Computed values

We ran DFT (r2SCAN) on BaH₆IrRb (R-3m) and found that its volume is 15.4 A^3/atom.
We ran DFT (PBEsol) on BiHgLi₆ (R-3m) and found that its volume is 17.6 A^3/atom.
When LiMgAsO4 (Pnma) is calculated with hybrid DFT (HSE06), the volume is 10.8 A^3/atom.
When Li₂S₆Ti₃ (R-3) is calculated with r2SCAN+rVV10, the volume is 16.9 A^3/atom.
We ran DFT (r2SCAN) on GdH₆Mn₂ (F-43m) and found that its volume is 8.3 A^3/atom.
When SbTe₃ (R-3m) is calculated with optB86b-vdW, the volume is 32.5 A^3/atom.
We ran r2SCAN+rVV10 on HfK₂O₃ (Cmc2₁) and found that its volume is 17.3 A^3/atom.
When Li6B3Sb (C2/m) is calculated with DFT (r2SCAN), the volume is 13.9 A^3/atom.
When BaGeHf₂S₆ (Pmc2₁) is calculated with DFT (r2SCAN), the volume is 24.3 A^3/atom.
When cubic scandium fluoride is calculated with DFT (r2SCAN), the volume is 16.5 A^3/atom. In the lab, ScF3 (Pm-3m) shows a volume of 16.15 Å³/atom (300 K, diffraction).
We ran r2SCAN+D4 on NPtY (F-43m) and found that its volume is 15.7 A^3/atom.
We ran r2SCAN+rVV10 on ordered Sc₀.₇₅Ga₀.₂₅N (Pm-3m) and found that its volume is 10.9 A^3/atom.
We ran DFT (r2SCAN) on GeMoZr (Pnma) and found that its volume is 17.5 A^3/atom.
When Bi₅Sr (P4/mmm) is calculated with DFT (r2SCAN), the volume is 33.4 A^3/atom.
We ran DFT (PBEsol) on BBePaW (P2₁2₁2₁) and found that its volume is 13.7 A^3/atom.
When Sr3SnGeN2 (P21/m) is calculated with r2SCAN+rVV10, the volume is 23.6 A^3/atom.
When hydrogen chloride (P6₃/m) is calculated with r2SCAN+rVV10, the volume is 18.8 A^3/atom. Measurements on HCl (Cmc21) find a volume of 19.77 Å³/atom (diffraction).
We ran DFT (r2SCAN) on Sr8Al12O21Te2 (Cm) and found that its volume is 18.6 A^3/atom.
We ran DFT (r2SCAN) on Li2AuH2 (I4/mmm) and found that its volume is 10.8 A^3/atom.
We ran optB86b-vdW on silver dicyanamide (Cmcm) and found that its volume is 14.1 A^3/atom. In the lab, AgC2N3 (Pnma) shows a volume of 14.53 Å³/atom (diffraction).
We ran DFT (r2SCAN) on B₂C₄La (Pmma) and found that its volume is 11.5 A^3/atom.
When CaSe₄Y₂ (I-42d) is calculated with r2SCAN+rVV10, the volume is 23.7 A^3/atom.
We ran DFT (r2SCAN) on CuGa₅Se₈ (P-4) and found that its volume is 23.9 A^3/atom.
We ran hybrid DFT (HSE06) on NaIn(CO3)2 (P2/c) and found that its volume is 11.8 A^3/atom.
We ran DFT (r2SCAN) on zuktamrurite (iron diphosphide) and found that its volume is 12.6 A^3/atom.
When Ba₂CuZn (R3m) is calculated with DFT (r2SCAN), the volume is 38.0 A^3/atom.
When IO₄Y (Pca2₁) is calculated with DFT (r2SCAN), the volume is 14.1 A^3/atom.
We ran r2SCAN+rVV10 on CoO₄PSn₃ (R3m) and found that its volume is 14.2 A^3/atom.
We ran hybrid DFT (HSE06) on KO₂Sb (C2/c) and found that its volume is 19.6 A^3/atom.
We ran r2SCAN+rVV10 on CsICl4 (C2/c) and found that its volume is 32.7 A^3/atom.
When HgSr (Pm-3m) is calculated with DFT (r2SCAN), the volume is 31.2 A^3/atom. Measurements on HgSr (Pm-3m) find a volume of 30.16 Å³/atom (diffraction).
We ran r2SCAN+rVV10 on H₄Li₄Pt (I4/m) and found that its volume is 9.1 A^3/atom.